Calculated properties

Compound; Symmetry; System; Theory; Remark; Result; lab value
Fe2TiO5; C2/c; neutral O vacancy, O-rich; r²SCAN; -; E_f 3.9 eV; -
ordered ZnTe₀.₈₇₅S₀.₁₂₅; F-43m; -; r2SCAN+rVV10; -; formation energy per atom -0.6 eV atom⁻¹; -
Bi12SnO20; I23; Fe on Sn's site; the study of a defect (r2SCAN, against HSE06's band edges); -; defect formation enthalpy at mid-gap E_F under the growth conditions most favourable to the defect -0.46 eV; -
Sc8C3N; R-3m; (01-12) surface; r²SCAN; -; surface energy σ 1.2 J/m2; -
ordered Hf₀.₅Zr₀.₅Ge₂; Amm2; -; r²SCAN; -; "modulus of rigidity (G) 77 GPa; Young's modulus (Y) 190 GPa"; -
Ta₂Ni₃Ge (tantalum nickel germanide); P6₃/mmc; (20-23)-oriented surface; r²SCAN; -; surface energy σ 2.6 J/m2; -
Ag₂HgGeSeS₃; P1; -; r2SCAN+rVV10; -; net magnetization 0.0 μB/atom; -
KTaSBr₄; C2; -; HSE06+D3; -; "theoretical E_g (direct) 2.99 eV; theoretical band-gap energy (incl. SOC) 2.76 eV; mass density 4.71 g cm⁻³; energy relative to competing phases 43 meV per atom"; -
PbYCuS₃ (lead yttrium copper sulfide); Pnma; -; r2SCAN with spin-orbit coupling; -; "Rashba contribution to the spin texture at the conduction band edge (r2SCAN) 0.00 %; valley splitting energy at the top of the valence band with the r2SCAN meta-GGA 0.000 meV"; -
Sr₇MnRh₈Te₈O₄₈; C2; -; r²SCAN; -; "mass density 5.50 g cm⁻³; energy relative to competing phases 45 meV per atom; cohesive energy per atom 4.53 eV atom⁻¹"; -
chalcopyrite-type NaPN₂; -; (101)-oriented surface; r²SCAN; -; surface energy σ 1.8 J/m2; -
Hg₃In₂Se₆ (mercury indium selenide); C2; -; HSE; -; volume per atom 29 Å³/atom; -
Zn2Te3O8; C2/c; (110) surface; r²SCAN; -; surface energy σ 0.4 J/m2; -
Cu₂HgSnSe₃S; Cm; Be interstitial (Beᵢ); the study of a defect (r2SCAN, against HSE06's band edges); -; "defect formation enthalpy at mid-gap E_F under the growth conditions most favourable to the defect 2.10 eV; ΔE_f of the interstitial (E_F at mid-gap, μ of the pure element) 0.36 eV"; -
Sc₃Hf₂Si₄ (scandium hafnium silicide); Pnma; -; r²SCAN; -; B_0 117 GPa; -
SrMo₃Te₃ (strontium molybdenum telluride); P6₃/m; (21-30)-oriented surface; r2SCAN+rVV10; -; surface energy σ 0.6 J/m2; -
Al₅Ge (aluminum germanide); Cmmm; -; GGA-PBEsol; -; "mass density 3.49 g cm⁻³; energy relative to competing phases 46 meV per atom; N(E_F) 0.40 per eV per atom"; -
Tm-Cu-Pb compound TmCuPb; P6₃mc; -; GGA-PBEsol; 4f moments left out; net magnetization 0.0 μB/atom; -
Ti2Co3Sn; P-3m1; (10-11) surface; r²SCAN; -; surface energy σ 2.5 J/m2; -
barium tellurite; P2₁/m; neutral O-site vacancy (VO); r²SCAN; -; change in total supercell magnetisation on introducing a vacancy 0.00 Bohr magnetons; -
Sr3WO6; Cc; (13-1) surface; r²SCAN; perhaps lowered by a distortion; surface energy σ 1.0 J/m2; -
ordered CaTe₀.₂₅S₀.₇₅; Pm-3m; -; r²SCAN; -; "modulus of rigidity (G) 37 GPa; Young's modulus (Y) 90 GPa"; -
Ag₃AsTe₂S₂; C2; -; r2SCAN+rVV10; -; net magnetization 0.0 μB/atom; -
ordered Cd₀.₂₅Zn₀.₇₅Se; P-43m; -; DD-RSH-CAM with spin-orbit coupling; -; theoretical energy gap 2.6 eV; Cd0.25Zn0.75Se (alloy, F-43m): band gap = 2.46 eV (film, 15 K, photoluminescence)